[r2SCAN meta-GGA] FeCo3Ge (Cmcm): maximum atomic magnetic moment μ_max = 3.02 Bohr magnetons, spontaneous magnetization = 1.54 T, Fermi-level spin polarization magnitude = 37 %, lowest energy among non-FM spin configurations, referenced to FM = 111 meV per magnetic atom
[r2SCAN+U] cobalt dioxide (C2/m): maximum atomic magnetic moment μ_max = 0.88 Bohr magnetons, spontaneous magnetization = 0.00 T, lowest energy among non-FM spin configurations, referenced to FM = -11 meV per magnetic atom
[r2SCAN meta-GGA] Ti3Pd2 (I4/mmm): maximum atomic magnetic moment μ_max = 0.75 Bohr magnetons, spontaneous magnetization = 0.00 T, Fermi-level spin polarization magnitude = 0.00 %, lowest energy among non-FM spin configurations, referenced to FM = -6 meV per magnetic atom
[r2SCAN meta-GGA] Mn₃Cu (Cmcm): maximum atomic magnetic moment μ_max = 3.84 Bohr magnetons, spontaneous magnetization = 0.76 T, Fermi-level spin polarization magnitude = 19 %, lowest energy among non-FM spin configurations, referenced to FM = -132 meV per magnetic atom
[r2SCAN meta-GGA] MnCoGa (P3m1) (remark: the magnetic order is undecided): maximum atomic magnetic moment μ_max = 3.29 Bohr magnetons, spontaneous magnetization = 0.33 T, Fermi-level spin polarization magnitude = 63 %, lowest energy among non-FM spin configurations, referenced to FM = -16 meV per magnetic atom
[r2SCAN meta-GGA] Fe₂Ga (Pnma): maximum atomic magnetic moment μ_max = 2.66 Bohr magnetons, spontaneous magnetization = 1.56 T, Fermi-level spin polarization magnitude = 14 %, lowest energy among non-FM spin configurations, referenced to FM = 113 meV per magnetic atom
[r2SCAN+rVV10] LiNiSbO₄ (Imma): maximum atomic magnetic moment μ_max = 1.64 Bohr magnetons, spontaneous magnetization = 0.00 T, lowest energy among non-FM spin configurations, referenced to FM = -5 meV per magnetic atom
[r2SCAN meta-GGA] four-layer hexagonal barium ruthenate: maximum atomic magnetic moment μ_max = 0.96 Bohr magnetons, spontaneous magnetization = 0.00 T, Fermi-level spin polarization magnitude = 0.00 %, lowest energy among non-FM spin configurations, referenced to FM = -8 meV per magnetic atom; vs expt.: BaRuO3 (3C cubic perovskite, Pm-3m): saturation moment per atom = 0.16 μB
[r2SCANh] Cu₃SiO₄ (C2): maximum atomic magnetic moment μ_max = 0.56 Bohr magnetons, spontaneous magnetization = 0.00 T, lowest energy among non-FM spin configurations, referenced to FM = -10 meV per magnetic atom
[HSE06 hybrid DFT] Rb₂VO₃ (Cmcm) (remark: the magnetic order is undecided): maximum atomic magnetic moment μ_max = 0.73 Bohr magnetons, spontaneous magnetization = 0.11 T, lowest energy among non-FM spin configurations, referenced to FM = 0.0 meV per magnetic atom
[HSE06 hybrid DFT] C2/c clinoferrosilite (ferrous metasilicate): maximum atomic magnetic moment μ_max = 3.51 Bohr magnetons, spontaneous magnetization = 0.00 T, lowest energy among non-FM spin configurations, referenced to FM = -1 meV per magnetic atom
[r2SCAN meta-GGA] Ni₃Pd₅ (P4/mmm): maximum atomic magnetic moment μ_max = 1.07 Bohr magnetons, spontaneous magnetization = 0.48 T, Fermi-level spin polarization magnitude = 76 %, lowest energy among non-FM spin configurations, referenced to FM = 16 meV per magnetic atom
[r2SCAN+U] Mn₂FeTaO₆ (R3): maximum atomic magnetic moment μ_max = 4.15 Bohr magnetons, spontaneous magnetization = 0.51 T, lowest energy among non-FM spin configurations, referenced to FM = -114 meV per magnetic atom
[r2SCAN meta-GGA] ScFe3B2 (P6/mmm) (remark: the magnetic order is undecided): maximum atomic magnetic moment μ_max = 1.89 Bohr magnetons, spontaneous magnetization = 0.85 T, Fermi-level spin polarization magnitude = 52 %, lowest energy among non-FM spin configurations, referenced to FM = 0.0 meV per magnetic atom
[r2SCAN meta-GGA] Co2AlSi (Fm-3m): maximum atomic magnetic moment μ_max = 0.74 Bohr magnetons, spontaneous magnetization = 0.33 T, Fermi-level spin polarization magnitude = 56 %, lowest energy among non-FM spin configurations, referenced to FM = 59 meV per magnetic atom
[r2SCAN meta-GGA] Fe₇Rh (Im-3m): maximum atomic magnetic moment μ_max = 2.95 Bohr magnetons, spontaneous magnetization = 2.40 T, Fermi-level spin polarization magnitude = 69 %, lowest energy among non-FM spin configurations, referenced to FM = 176 meV per magnetic atom
[r2SCAN meta-GGA] NiFeO(PO₄) (Pnma): maximum atomic magnetic moment μ_max = 3.76 Bohr magnetons, spontaneous magnetization = 0.00 T, lowest energy among non-FM spin configurations, referenced to FM = -104 meV per magnetic atom
[r2SCAN meta-GGA] Hf₂Co₇ (Fmmm): maximum atomic magnetic moment μ_max = 1.76 Bohr magnetons, spontaneous magnetization = 0.98 T, Fermi-level spin polarization magnitude = 58 %, lowest energy among non-FM spin configurations, referenced to FM = 59 meV per magnetic atom
[r2SCAN meta-GGA] BaMn₂O₃ (Immm): maximum atomic magnetic moment μ_max = 3.92 Bohr magnetons, spontaneous magnetization = 0.00 T, lowest energy among non-FM spin configurations, referenced to FM = -129 meV per magnetic atom; vs expt.: ordered moment = 4.7 μB (for Mn, roughly, at 3 K, by neutron diffraction, on a powder)
[r2SCAN meta-GGA] Sc₂FeRu₂Rh₃B₂ (Pbam): maximum atomic magnetic moment μ_max = 3.32 Bohr magnetons, spontaneous magnetization = 0.00 T, Fermi-level spin polarization magnitude = 0.00 %, lowest energy among non-FM spin configurations, referenced to FM = -9.1 meV per magnetic atom; vs expt.: Sc2FeRu2Rh3B2 (phase not stated): saturation moment per atom = 0.3 μB (4 K, at 2 T)
[r2SCAN meta-GGA] antiperovskite Ti₃InN: maximum atomic magnetic moment μ_max = 0.38 Bohr magnetons, spontaneous magnetization = 0.00 T, Fermi-level spin polarization magnitude = 0.00 %, lowest energy among non-FM spin configurations, referenced to FM = -8 meV per magnetic atom
[r2SCAN+U] monoclinic Ba₂CoSi₂O₇: maximum atomic magnetic moment μ_max = 2.52 Bohr magnetons, spontaneous magnetization = 0.00 T, lowest energy among non-FM spin configurations, referenced to FM = -3 meV per magnetic atom
[r2SCAN meta-GGA] K2NiF4-type Ba2RuO4 (I4/mmm) (remark: the magnetic order is undecided): maximum atomic magnetic moment μ_max = 1.14 Bohr magnetons, spontaneous magnetization = 0.22 T, Fermi-level spin polarization magnitude = 92 %, lowest energy among non-FM spin configurations, referenced to FM = 2 meV per magnetic atom
[r2SCAN meta-GGA] Co₃Ni₁₃ (Amm2): maximum atomic magnetic moment μ_max = 2.04 Bohr magnetons, spontaneous magnetization = 1.04 T, Fermi-level spin polarization magnitude = 79 %, lowest energy among non-FM spin configurations, referenced to FM = 59 meV per magnetic atom
[r2SCAN meta-GGA] TiV7 (R-3m): maximum atomic magnetic moment μ_max = 1.06 Bohr magnetons, spontaneous magnetization = 0.00 T, Fermi-level spin polarization magnitude = 0.00 %
[r2SCAN meta-GGA] hexagonal dicobalt germanide: maximum atomic magnetic moment μ_max = 1.57 Bohr magnetons, spontaneous magnetization = 0.00 T, Fermi-level spin polarization magnitude = 0.00 %, lowest energy among non-FM spin configurations, referenced to FM = -34 meV per magnetic atom
[HSE06 hybrid DFT] MgAlCrO₄ spinel (Imma): maximum atomic magnetic moment μ_max = 2.45 Bohr magnetons, spontaneous magnetization = 0.00 T, lowest energy among non-FM spin configurations, referenced to FM = -18 meV per magnetic atom
[r2SCAN meta-GGA] Co₄GaGe₃ (R3): maximum atomic magnetic moment μ_max = 0.89 Bohr magnetons, spontaneous magnetization = 0.36 T, Fermi-level spin polarization magnitude = 100 %, lowest energy among non-FM spin configurations, referenced to FM = 14.9 meV per magnetic atom
[r2SCAN meta-GGA] V₇W (R-3m) (remark: the magnetic order is undecided): maximum atomic magnetic moment μ_max = 0.63 Bohr magnetons, spontaneous magnetization = 0.00 T, Fermi-level spin polarization magnitude = 0.00 %, lowest energy among non-FM spin configurations, referenced to FM = -4 meV per magnetic atom
[r2SCAN meta-GGA] V₂FeB₂ (P4/mbm): maximum atomic magnetic moment μ_max = 2.12 Bohr magnetons, spontaneous magnetization = 0.00 T, Fermi-level spin polarization magnitude = 0.00 %, lowest energy among non-FM spin configurations, referenced to FM = -43 meV per magnetic atom
[r2SCAN meta-GGA] Sc6Ga2O (Fm-3m): maximum atomic magnetic moment μ_max = 0.28 Bohr magnetons, spontaneous magnetization = 0.26 T, Fermi-level spin polarization magnitude = 71 %, lowest energy among non-FM spin configurations, referenced to FM = 5 meV per magnetic atom
[r2SCAN meta-GGA] Sr₁₀MnRu₄O₂₀ (I4/m) (remark: the magnetic order is undecided): maximum atomic magnetic moment μ_max = 3.13 Bohr magnetons, spontaneous magnetization = 0.32 T, lowest energy among non-FM spin configurations, referenced to FM = 2 meV per magnetic atom